Computed values

Formula; Space group; Case; expt.; Method; Remark; Result
In2PAs; Pca21; (100) surface, 10.9 Å film; -; r2SCAN+SOC; -; CBM depth below vacuum 4.36 eV
Y6BiP2Te3; P-1; neutral H interstitial, 36-atom cell, from the pure elements; -; PET-OMat-S (machine-learned potential); -; E_form 0.21 eV
Mo3VSe4Te4; P1; -; -; HSE03; -; maximum spin magnetic moment on a single atom 1.418 Bohr magnetons
ordered W0.5Mo0.5S0.25Te1.75; P3m1; neutral missing Te atom (site 5 of 7), 36-site supercell, all Δμ = 0 relative to the elemental phases; -; r2SCAN; doubtful: it includes the strain energy of another functional's geometry; E_form 1.72 eV
(11-20) ordered In0.75Ga0.25As surface; P3m1; 8.4 Å thick; -; r2SCAN+D4; -; surface formation energy 0.58 J m⁻²
ordered Hf0.5Zr0.5S3; -; freestanding sheet; -; PBEsol; doubtful; IP 5.94 eV
CoRhAs2S2; P21; -; -; HLE17; doubtful; harmonic mean of the directional hole effective masses 0.444 mₑ
Al5Sb3Te3; Pm; P substituting for Te (2-fold site), 1 in 9; -; PBEsol; -; "total magnetization of the cell 1 Bohr magnetons; maximum spin magnetic moment on a single atom 0.323 Bohr magnetons"
Ti2Ni3Si4; P21/c; Zr atom occupying a Ti lattice site, 1 out of 8; -; LDA; -; density of electronic states g(E) within roughly 0.4 eV on either side of the Fermi level 0.469 states/eV per atom
Ga3PAsSb; P3m1; neutral missing As atom (site 1 of 2), 36-site supercell, all Δμ = 0 relative to the elemental phases; -; r2SCAN; -; E_form 3.66 eV
Mg3ZrCu4; R-3m; Ti atom occupying a Zr lattice site, 1 out of 4; -; PBEsol; -; density of electronic states g(E) within roughly 0.4 eV on either side of the Fermi level 0.458 states/eV per atom
AlB2-type VB2; P6/mmm; Cr substituting for V, 1 in 8; -; MACE-MPA-0 (machine-learned potential); -; energy of substitution 1.13 eV
(001) Ti3Ge surface; Cmcm; 9.1 Å thick; -; r2SCAN+SOC; doubtful: it includes the strain energy of another functional's geometry; surface formation energy 2.02 J m⁻²
c-boron phosphide; -; -; band gap 2.0 eV (300 K); PBEsol; -; calculated band gap Eg 1.12 eV
Ti6Ni3AgAl2; I4mm; -; -; PBEsol; -; bulk modulus 131 GPa
(001) La2AsSe surface; I41/amd; 6.1 Å thick; -; HSE06; -; density of electronic states g(E) within roughly 0.2 eV on either side of the Fermi level 0.367 states/eV per atom
Y3GaO; Cmcm; -; -; r2SCAN; -; "density of electronic states g(E) within roughly 0.4 eV on either side of the Fermi level 0.674 states/eV per atom; Voigt–Reuss–Hill shear modulus 52.22 GPa; isotropic Young's modulus in the Voigt–Reuss–Hill (VRH) scheme 129.4 GPa; νH 0.239; polycrystalline longitudinal sound velocity 5.245 km s⁻¹; transverse elastic wave velocity in the polycrystal 3.072 km s⁻¹"
(001) SrPtIn surface; P213; 10.5 Å thick; -; r2SCAN; -; density of electronic states g(E) within roughly 0.2 eV on either side of the Fermi level 0.477 states/eV per atom
(100) Sr2Cu2ZnO2Se2 surface; I4/mmm; 6.0 Å thick; -; r2SCAN+D3(BJ)-ATM; -; surface formation energy 1.03 J m⁻²
(100) HfPTe surface; Immm; 10.8 Å thick; -; r2SCAN; -; surface formation energy 1.17 J m⁻²
CdS (cadmium(II) sulfide); R3m; (11-20) surface, 8.2 Å thick; -; HSE06; -; surface formation energy 0.37 J m⁻²
Zr4InSiC2; P-6m2; -; -; r2SCAN+D3(BJ); -; volume 17.1 Å3/atom
Cr2TiO4; Fddd; neutral O interstitial, supercell size: 28 atoms; -; HISS; -; "calculated largest Eg near the Fermi energy 1.336 eV; calculated gap between the highest occupied and lowest unoccupied levels 1.336 eV; total magnetization of the cell 0.000 Bohr magnetons; maximum spin magnetic moment on a single atom 3.208 Bohr magnetons"
La5SnGe2; Fmmm; neutral missing Ge atom, supercell size: 32 atoms; -; HISS; -; density of electronic states g(E) within roughly 0.4 eV on either side of the Fermi level 0.915 states/eV per atom
Pd3Bi; Pmma; -; -; PBEsol+DMFT; -; "highest long-lived on-site d-electron moment in the paramagnetic (PM) phase 0.019 Bohr magnetons; largest equal-time local magnetic moment of any d shell 0.652 Bohr magnetons"
Cu3Zn; P63/mmc; (10-10) surface, 8.8 Å film; -; AM05; -; calculated band gap Eg 0.00 eV
Pd5PtB4; C2; -; -; r2SCAN; -; "density of electronic states g(E) within roughly 0.4 eV on either side of the Fermi level 0.151 states/eV per atom; Voigt–Reuss–Hill shear modulus 63.23 GPa; isotropic Young's modulus in the Voigt–Reuss–Hill (VRH) scheme 171.1 GPa; Pt3B2–Pd3B2 mixing energy (R-3c endmembers as reference) -12.91 meV/atom; νH 0.353; polycrystalline longitudinal sound velocity 5.124 km s⁻¹"
CdI2-type zirconium ditelluride; -; Sb atom occupying a Zr lattice site, 1 out of 9; -; optB88-vdW; doubtful: it includes the strain energy of another functional's geometry; energy of substitution 3.00 eV
Ni3Sb; I4/mmm; neutral missing Sb atom, supercell size: 32 atoms; -; r2SCAN+SOC; -; density of electronic states g(E) within roughly 0.4 eV on either side of the Fermi level 1.119 states/eV per atom
(001) CsHg2GaSe4 surface; I222; 13.7 Å thick; -; r2SCAN; -; CBM depth below vacuum 3.87 eV
Rh2AgZn3; Cmmm; neutral Ag-on-Zn antisite (14-fold site), 24-atom cell; -; HSE06; -; density of electronic states g(E) within roughly 0.4 eV on either side of the Fermi level 0.166 states/eV per atom
NbCo3C4; Pm-3m; -; -; r2SCAN; -; "mass density 7.363 g/cm³; mean nearest-neighbour (NN) spacing 2.077 angstrom; lattice parameter a 4.154 angstrom; mean Nb–neighbor distance (6 nearest neighbors) 2.077 angstrom; mean Co–neighbor distance (6 nearest neighbors) 2.077 angstrom"